Within PBE+D3(BJ), Na3N (space group P6/mmm) (remark: doubtful) is found to have a N(E) within ~0.2 eV of EF of 0.089 states/eV per atom. Within DFT-r2SCAN, Cu2Al3 (space group P-3m1) (+1.6% biaxial strain parallel to (0001), zero out-of-plane strain) is found to have a N(E) within ~0.2 eV of EF of 0.229 states/eV per atom, an E_strain of 6.823 meV/atom and a half-trace of the in-plane stress tensor (compression negative) of 4.439 GPa. Within DFT-PBEsol, Ru3SiGe4 (space group P3m1) (biaxial ε∥ = -0.75%, (0001) plane) is found to have a N(E) within ~0.2 eV of EF of 0.707 states/eV per atom, an E_strain of 1.039 meV/atom and a half-trace of the in-plane stress tensor (compression negative) of -1.175 GPa. CaCu5 (space group P6/mmm) was studied in DFT-PBEsol, where its N(E) within ~0.2 eV of EF equals 0.422 states/eV per atom and its m.p. equals 1260 K. As measured, it has a melting point of 1223 K. Within DFT-PBE, Ba2TiTaO6 (space group P4/mmm) is found to have a N(E) within ~0.2 eV of EF of 0.239 states/eV per atom. Within DFT-PBEsol, Fe2CoPt3Ni2 (space group Pmm2) (biaxial ε∥ = +1%, (001) plane) (remark: doubtful) is found to have a N(E) within ~0.2 eV of EF of 0.780 states/eV per atom, a spin polarization around the Fermi energy of -52.57 % and an E_strain of 2.693 meV/atom. B2 NiMn (space group Pm-3m) (+1% biaxial strain in the (001) plane) was studied in DFT (LDA), where its N(E) within ~0.2 eV of EF equals 0.707 states/eV per atom, its mean Fermi speed equals 3.772 10⁵ m/s, its spin polarization around the Fermi energy equals -62.53 %, its largest local spin magnetic moment μ_spin equals 3.582 μ_B, its E_strain equals 1.156 meV/atom and its half-trace of the in-plane stress tensor (compression negative) equals 1.271 GPa. YFeSi (space group P4/nmm) was studied in DFT-PBE, where its N(E) within ~0.2 eV of EF equals 0.909 states/eV per atom. Within PW91, YPtGa3 (space group I-4m2) is found to have a N(E) within ~0.2 eV of EF of 0.423 states/eV per atom. Within DFT (LDA), a sheet of ReSSe is found to have a N(E) within ~0.2 eV of EF of 0.538 states/eV per atom. ZrTiSi2 (space group Pmn2_1) (-4.5% uniaxial strain parallel to [010]) was studied in DFT-PBEsol (remark: doubtful: the average over energy may be far from the value at the Fermi level itself, and can even change the other way), where its N(E) within ~0.2 eV of EF equals 0.291 states/eV per atom. Within WC, B2 CoAl (same cell size and shape as CoFe) is found to have a N(E) within ~0.2 eV of EF of 0.378 states/eV per atom and a largest local spin magnetic moment μ_spin of 0.000 μ_B. Within DFT-PBEsol, Y4AgHg2In (space group R-3m) ([0001]–[11-20] shear strain: +2.25%) is found to have a N(E) within ~0.2 eV of EF of 1.042 states/eV per atom, an E_strain of 0.983 meV/atom and a σ_shear of 0.558 GPa. Within TPSS, L21 Co2MnSi is found to have a N(E) within ~0.2 eV of EF of 0.308 states/eV per atom, a mean Fermi speed of 5.143 10⁵ m/s, a spin polarization around the Fermi energy of 99.96 % and a largest local spin magnetic moment μ_spin of 2.968 μ_B. As measured, it has an ordered moment of 3.57 μB (Heusler, for Mn). Within rev-vdW-DF2, HfTiNb2N4 (space group P2/m) is found to have a N(E) within ~0.2 eV of EF of 0.413 states/eV per atom. Within PBE+D3(BJ), CuAl2SiO6 (space group P-3m1) is found to have a N(E) within ~0.2 eV of EF of 0.305 states/eV per atom, a spin polarization around the Fermi energy of -96.71 % and a largest local spin magnetic moment μ_spin of 0.646 μ_B. Within optB88-vdW, ZrNbN2 (space group P-6m2) is found to have a N(E) within ~0.2 eV of EF of 0.389 states/eV per atom and a mean Fermi speed of 4.121 10⁵ m/s. Within DFT (LDA), TaCo2 (space group Fd-3m) is found to have a N(E) within ~0.2 eV of EF of 1.461 states/eV per atom, a spin polarization around the Fermi energy of -10.14 % and a largest local spin magnetic moment μ_spin of 0.222 μ_B. Within AM05, PtCdSi (space group F-43m) is found to have a N(E) within ~0.2 eV of EF of 0.424 states/eV per atom and a mean Fermi speed of 9.566 10⁵ m/s. Within DFT (LDA), CoFe (space group P-6m2) (+1% uniaxial strain parallel to [0001]) (remark: doubtful) is found to have a N(E) within ~0.2 eV of EF of 1.869 states/eV per atom, a mean Fermi speed of 2.440 10⁵ m/s, an E_strain of 2.036 meV/atom and a uniaxial normal stress (compression negative) of 5.231 GPa. Within DFT-PBEsol, NbRuIrCo (space group Pmmm) is found to have a N(E) within ~0.2 eV of EF of 0.864 states/eV per atom, a mean Fermi speed of 4.025 10⁵ m/s, an arithmetic mean of the Voigt and Reuss shear moduli of 160.5 GPa, a VRH-averaged elastic modulus E of 408.8 GPa, a Poisson's ratio (Hill) of 0.274 and a vL (polycrystal) of 6.143 km s⁻¹. CuAuO2 (space group R-3m) (same cell size and shape as CuScO2) was studied in DFT-PBE, where its N(E) within ~0.2 eV of EF equals 0.759 states/eV per atom and its mean Fermi speed equals 2.296 10⁵ m/s. Within DFT-PBEsol, Ni2PAs (space group P-6m2) (+1% biaxial strain in the (0001) plane) is found to have a N(E) within ~0.2 eV of EF of 0.525 states/eV per atom, an E_strain of 2.185 meV/atom and a half-trace of the in-plane stress tensor (compression negative) of 2.745 GPa. Within DFT-PBEsol, Ca6AuSiN2 (space group Fm-3m) (on the lattice of Ca6SiGeN2) is found to have a N(E) within ~0.2 eV of EF of 0.581 states/eV per atom, an arithmetic mean of the Voigt and Reuss shear moduli of 41.17 GPa, a VRH-averaged elastic modulus E of 101.2 GPa, a C11 of 119.2 GPa, a C12 of 33.84 GPa and a C44 of 40.18 GPa.